BiSb3S4Br4 (space group Pm)
functional: PBE+D3
me*: 0.38 m_e

1T-PtSe2
functional: DFT-LDA
volume: 20.0 Å³/atom
measured: volume = 20.18 Å³/atom (diffraction)

BaIn4Si3 (space group P4/mmm), As substituting for Si (8-fold site), 8.33% As
functional: GGA-PBE
DOS within ~0.4 eV of EF: 0.472 states/eV per atom

strontium magnesium hafnium oxide (SrMgHf2O6) (space group I-42m)
functional: SevenNet-0 (machine-learned potential)
remark: doubtful: the cell and its end members may not have kept one structure
formation energy referenced to the I4/mcm phases of SrHfO3 and MgHfO3: -31.70 meV/atom